When orthorhombic CuNi4CaSi3 (space group No. 63) is calculated with DFT (r2SCAN), the mean atomic volume is 14 Å3/atom.

When rhombohedral TcScLaBaO6 (space group No. 146) is calculated with DFT (r2SCAN), the mean atomic volume is 13 Å3/atom.

When cubic MnLiSb (space group No. 216) is calculated with DFT (r2SCAN), the mean atomic volume is 22 Å3/atom.

We ran DFT (r2SCAN) on orthorhombic Pd2MgCa6 (space group No. 71) (spin polarisation off) and found that its mean atomic volume is 31 Å3/atom.

When cubic Nb3Sb2Te5 (space group No. 217) is calculated with r²SCAN+rVV10, the mean atomic volume is 24 Å3/atom.

We ran r²SCAN+rVV10 on monoclinic ThCu2Se3 (space group No. 12) and found that its mean atomic volume is 21 Å3/atom.

When Ta2MoN (space group P63/mmc) is calculated with DFT (PBE), the mean atomic volume is 14 Å3/atom.

When orthorhombic IrOsTaZr (space group No. 47) is calculated with DFT (PBE), the mean atomic volume is 17 Å3/atom.

We ran DFT (r2SCAN) on tetragonal CdHgMg2Ba (space group No. 107) and found that its mean atomic volume is 29 Å3/atom.

When triclinic PbCsBr3 (space group No. 2) is calculated with r²SCAN+rVV10, the mean atomic volume is 40 Å3/atom. When PbCsBr3 (Pnma) is measured, the volume is 39.83 Å³/atom (diffraction).

When orthorhombic PaScCeO6 (space group No. 44) (spin polarisation off) is calculated with DFT (r2SCAN), the mean atomic volume is 12 Å3/atom.

When cubic ordered Cs0.5Na0.5Cl (space group No. 225) is calculated with r²SCAN+rVV10, the mean atomic volume is 29 Å3/atom.